At the PBEsol level, rhombohedral B5P3As2 in R3m (uniaxially strained by +1.5% along [0001]) (remark: without LO-TO splitting) shows a highest optical phonon frequency at Γ of 771 cm⁻¹.
According to PET-MAD-S 1.6 (machine-learned potential), monoclinic Si in C2/m (remark: without LO-TO splitting) has a highest optical phonon frequency at Γ of 534 cm⁻¹. Experiment gives Si (diamond cubic, Fd-3m) a highest zone-centre phonon of 520 cm⁻¹ (single crystal, micro-Raman).
According to MACE-MPA-0+D3(BJ) (machine-learned potential), orthorhombic Lu3NbO7 in Cmmm (remark: without LO-TO splitting) has a highest optical phonon frequency at Γ of 777 cm⁻¹.
According to PET-MAD-S 1.6 (machine-learned potential), monoclinic GePb4C in Cm (remark: without LO-TO splitting) has a highest optical phonon frequency at Γ of 604 cm⁻¹.
According to SevenNet-0 (machine-learned potential), tetragonal MnFeCo3Ni3 in P-4m2 (remark: without LO-TO splitting) has a highest optical phonon frequency at Γ of 276 cm⁻¹.
According to PBEsol, NiAs-type NiTe (uniaxially strained by -3% along [0001]) (remark: without LO-TO splitting) has a highest optical phonon frequency at Γ of 251 cm⁻¹.
According to PBEsol, rutile HfO2 (+1.6% (001) biaxial strain, out-of-plane dimension fixed) (remark: without LO-TO splitting) has a highest optical phonon frequency at Γ of 759 cm⁻¹. Measurements on unstrained HfO2 (P21/c) find a highest zone-centre phonon of 773 cm⁻¹ (Raman scattering).
At the MACE-MPA-0 (machine-learned potential) level, trigonal HfGeSi2Se8 in P3m1 (remark: without LO-TO splitting) shows a highest optical phonon frequency at Γ of 431 cm⁻¹.
At the SevenNet-0 (machine-learned potential) level, rhombohedral Ca2Hg3Si in R-3m (remark: without LO-TO splitting) shows a highest optical phonon frequency at Γ of 183 cm⁻¹.
According to PBE, orthorhombic Ge4S3Se in Cmmm (remark: without LO-TO splitting) has a highest optical phonon frequency at Γ of 220 cm⁻¹.
According to PBEsol, cubic SnSi7 in P-43m (uniaxially strained by +1% along [110]) (remark: without LO-TO splitting) has a highest optical phonon frequency at Γ of 472 cm⁻¹.
According to PBEsol, cubic Ba2ZrTiO6 in Fm-3m (remark: without LO-TO splitting) has a highest optical phonon frequency at Γ of 778 cm⁻¹.